antiperovskite Mn3GaC by PBEsol → calculated band gap 0.00 eV
tetragonal calcium zirconium trioxide [P4mm, tetragonal] by HSE06@PBE → calculated band gap 5.23 eV
MnC2O6 [P21/c], no spin by revTPSS → calculated band gap 0.00 eV
MgMn5S3Se3 [P3m1] by revPBE → calculated band gap 0.36 eV
rhombohedral ordered Mg0.5Hg0.5S [R3m, rhombohedral], using the MgCdS2 cell parameters by PBEsol → calculated band gap 0.67 eV
tetragonal LaMn2Si2 [I4/mmm, tetragonal], +3% (001) biaxial strain by PBEsol → calculated band gap 0.00 eV
tetragonal Mn2RhPd [P4/mmm, tetragonal] by PBE (remark: not the ground state) → calculated band gap 0.00 eV
orthorhombic copper antimony disulphide [Pmn2_1, orthorhombic], using the CuSbSe2 cell parameters by LDA → calculated band gap 0.00 eV [experiment: CuSbS2 (Pnma): optical gap 1.4 eV (taken as an indirect edge, at an unstated temperature, by diffuse reflectance, on a powder)]
tetragonal Fe3CoPtNi [P4mm, tetragonal], +0.5% (001) biaxial strain by PBEsol → calculated band gap 0.00 eV
tetragonal ordered SrHf0.5Zr0.5O3 [P4/mmm, tetragonal] by PBE → calculated band gap 3.50 eV
cubic ordered Sn0.75Si0.25C [P-43m, cubic], +1.5% (001) biaxial strain by GW (G0W0 from PBEsol) → calculated band gap 2.02 eV
Ru2GeSi [P21], on the lattice of Ni2GeSi by HSEsol (remark: doubtful: the step to a band edge, which was taken from another method's bands, may not hold here) → calculated band gap 0.46 eV [experiment: unstrained RuSi0.5Ge0.5 (alloy, P213): band gap 0.2 eV (electrical transport)]
1T-stannic sulfide, +0.8% (0001) biaxial strain by GW (G0W0 from LDA) → calculated band gap 1.93 eV [experiment: SnS2 (P-3m1): band gap 2.22 eV (single crystal, n-type, grown by chlorine vapor transport)]
orthorhombic AlBN2 [Pmma, orthorhombic] by r2SCAN+rVV10 → calculated band gap 2.77 eV
trigonal Al2NP [P3m1, trigonal], +0.5% (0001) biaxial strain by LDA → calculated band gap 0.00 eV
trigonal YScInN3 [P3m1, trigonal] by B3LYP → calculated band gap 2.70 eV